Computed values

Si3GeSn2 (#156) was studied in r2SCAN, where its atomic volume equals 25.2 Å3/atom.

Within revTPSS, MnHf3O (#221) is found to have a density of states N(E) averaged over approximately EF ± 0.2 eV of 0.618 states/eV per atom, a DOS spin polarization near EF of -13.91 % and a largest single-site spin moment (m_max) of 3.161 μ_B.

BiYLi2Te4 (#10) was studied in rev-vdW-DF2, where its atomic volume equals 29.4 Å3/atom.

Within PBEsol, Cs3TeO4F (#215) is found to have an atomic volume of 25.6 Å3/atom.

Within rVV10, InSbS3 (#36) (-1.2% [010] uniaxial strain) (remark: without LO-TO splitting) is found to have a top zone-centre optical mode of 293 1/cm.

GeBiTe3 (R-3) (+1.5% uniaxial strain along [1-100]) was studied in rVV10, where its atomic volume equals 34.9 Å3/atom.

Ge3SSe2 (#15) was studied in r2SCAN, where its minimum optical phonon frequency ω_min at the Γ point (imaginary modes negative) equals -131.9 1/cm.

Al2GaIn2P5 (#160) was studied in PBEsol, where its minimum optical phonon frequency ω_min at the Γ point (imaginary modes negative) equals 43.38 1/cm.

ZnAgPt2 (#123) was studied in PBEsol, where its compression modulus equals 196 GPa.

ordered FeSn0.5Si0.5 (#71) was studied in HSE06, where its atomic volume equals 12.3 Å3/atom.

Bi2CdCaS4Br2 (#12) was studied in r2SCAN, where its atomic volume equals 26.5 Å3/atom.

Within PET-MAD-S 1.6+D3(BJ) (machine-learned potential), SnZnCu2Se2S2 (#31) is found to have a G_Hill of 26.14 GPa, a Young's modulus (Voigt–Reuss–Hill average) of 69.68 GPa, a highest Γ-point phonon frequency of the simulation cell of 323.7 1/cm, an energy relative to the composition-weighted average of Cu2ZnSnS4 and Cu2ZnSnSe4 in their Pmn21 forms of 6.734 meV/atom, a ν_VRH of 0.333 and a polycrystalline longitudinal sound velocity of 4.458 km/s.

ZnHf4C2S (#187) (using the Hf4ZnN2S cell parameters) was studied in HSE06, where its density of states N(E) averaged over approximately EF ± 0.2 eV equals 0.341 states/eV per atom.

LiBeAs (P4/nmm) was studied in PET-MAD-S 1.6 (machine-learned potential), where its ΔEf equals -0.58 eV per atom.

Ga3ScZn2O8 (#166) (using the Zn2AlGa3O8 cell parameters) was studied in r2SCAN (remark: without LO-TO splitting), where its top zone-centre optical mode equals 744 1/cm.

Measurements on SrNiSn3 (I4mm) find a = 4.717 Å (X-ray powder diffraction). SrNiSn3 (I4mm) was studied in r2SCAN, where its unit-cell parameter a equals 4.745 Å, its c equals 10.90 Å, its mass density equals 6.798 g/cm3 and its average nearest-neighbor distance ⟨dNN⟩ equals 2.712 Å.

ordered Hg0.5Cd0.5S (#8) was studied in HSE06, where its ΔEf equals -0.52 eV per atom.

Ga5P4As (R3m) (on the lattice of Ga5P4Sb) was studied in r2SCAN, where its minimum optical phonon frequency ω_min at the Γ point (imaginary modes negative) equals 54.95 1/cm.

Ir2FeMo (#119) was studied in PBEsol, where its atomic volume equals 13.3 Å3/atom.

Within PET-OMAD-S (machine-learned potential), β-MoSi2 (P6222) (+5.4% shear strain between [1-100] and [0001]) is found to have a minimum optical phonon frequency ω_min at the Γ point (imaginary modes negative) of 184.8 1/cm.

Al2In2Sc3N7 (#166) was studied in LDA, where its mh* (harmonic average over directions) equals 0.577 m0.

Within PBEsol, ZrNb2Si2 (P4/mbm) is found to have a C33 of 301.3 GPa, a C44 of 126.4 GPa, a ν_VRH of 0.230, a polycrystalline longitudinal sound velocity of 7.127 km/s, a transverse elastic wave velocity in the polycrystal of 4.220 km/s and a Debye temperature (elastic) of 548.4 K.

HfYP2 (#166) was studied in PET-MAD-S 1.6 (machine-learned potential), where its compression modulus equals 110 GPa.

Within PBEsol, Mg3Zn4S7 (R3m) is found to have an electron effective mass of 0.20 m0.

Within r2SCAN, ZnRu2Y2 (#71) ([010], [100] shear strain component = +1.2%) is found to have an average nearest-neighbor distance ⟨dNN⟩ of 2.676 Å, a shortest Zn–neighbor distance in the first coordination shell of 2.628 Å and a first-shell Zn bond distance (max.) of 2.644 Å.

In experiments on Mn3Si (D0_3, Fm-3m), the ordered moment is 0.19 μB (for Mn, 4.2 K, B/D sites). Within TM, Mn3Si (#223) is found to have a density of states N(E) averaged over approximately EF ± 0.2 eV of 1.320 states/eV per atom, a DOS spin polarization near EF of 42.92 % and a largest single-site spin moment (m_max) of 0.735 μ_B.

GaHg2CuSe3S (#1) was studied in PBEsol, where its calculated band gap equals 0.00 eV.

Tl2Ca2SrAs4 (#12) was studied in PET-OMat-S (machine-learned potential), where its atomic volume equals 30.8 Å3/atom.

Within PBEsol, Zn4SnTe5 (#156) (remark: without LO-TO splitting) is found to have a top zone-centre optical mode of 192 1/cm.

Within PBEsol, CaPbHf2O6 (Imm2) (+3% biaxial strain in the (100) plane, other dimensions held) is found to have a ⟨σ∥⟩ (tension positive) of 10.46 GPa.

Within PBEsol, FeCrV4 (#123) (+2% biaxial (001) strain at constant perpendicular cell length) is found to have a density of states N(E) averaged over approximately EF ± 0.2 eV of 0.729 states/eV per atom, a strain-induced change in total energy of 15.94 meV/atom and a ⟨σ∥⟩ (tension positive) of 10.17 GPa.

TlSbF6 (R-3m) was studied in QSGW, where its calculated Eg^dir equals 9.235 eV.